Calculated properties

| crystal | symmetry | system | functional | atomic volume [Å^3/atom] | measured |
|---|---|---|---|---|---|
| Ti2Al3 | C2/m | - | HSE06 | 16.1 | - |
| W3Cr | Cmmm | - | r²SCAN | 14.9 | - |
| monoclinic Mo₂Ni₆Ru₃W | C2/m | - | SevenNet-l3i5 (machine-learned potential) | 12.8 | - |
| monoclinic BiNa₂O₄Y | P2/m | P = 2.5 GPa | PBEsol | 13.9 | - |
| orthorhombic tripotassium orthovanadate | Imm2 | - | PBEsol | 19.2 | K3VO4 (I-42m): volume = 17.82 Å³/atom (diffraction) |
| Zr4MgSn | I422 | - | PBEsol | 22.0 | - |
| orthorhombic AgSbSe₃ | Cmcm | - | r²SCAN | 25.2 | - |
| triclinic Ga₂MgSe₃Te | P1 | +0.75% [010] uniaxial strain | vdW-DF2 | 30.3 | - |
| trigonal CaCd₂Sb₂ | P3̄m1 | - | PET-OMAD-S (machine-learned potential) | 27.8 | volume = 28.44 Å³/atom (diffraction) |
| WC-type vanadium(III) nitride | - | - | r²SCAN | 8.5 | VN (Fm-3m): volume = 8.82 Å³/atom (293 K, diffraction) |
| trigonal Cd₈OS₇ | P3m1 | - | PET-MAD-S 1.6 (machine-learned potential) | 24.0 | - |
| rhombohedral dibismuth tritelluride | R3m | - | rVV10 | 36.6 | Bi2Te3 (R-3m): volume = 33.87 Å³/atom (diffraction) |
| monoclinic Ba₂CdIn₂O₆ | C2/m | - | HSE06 | 17.8 | - |
| tetragonal CuTi₄Zn | P4/mmm | - | PET-OMat-S (machine-learned potential) | 15.9 | - |
| tetragonal Cu₄ScTiZr₆ | I4mm | (001) in-plane biaxial strain of +1.2% | r²SCAN | 18.9 | - |
| orthorhombic C₃HfTi₂ | Immm | - | HSE06 | 10.9 | - |
| Sc2InAlN4 | R-3m | - | r²SCAN | 11.0 | - |
| tetragonal BaCaSn | P4/nmm | - | r²SCAN | 39.0 | - |
| wurtzite magnesium selenide | P6₃mc | - | PBEsol+D3 | 25.9 | - |
| tetragonal CoHf₄Zn | P4/mmm | - | GAM | 18.9 | - |
| Co7Ge | Fm-3m | - | MS-B86bl | 11.2 | - |
| monoclinic Ge₃SeSnTe₃ | Pm | (001) in-plane biaxial strain of -0.5% | r²SCAN+rVV10 | 28.1 | - |
| monoclinic Cd₄Hg₂S₃Se₂Te | C2 | - | r²SCAN+D3(BJ) | 27.8 | - |
| AgAsS | Pnma | - | PBEsol | 22.7 | - |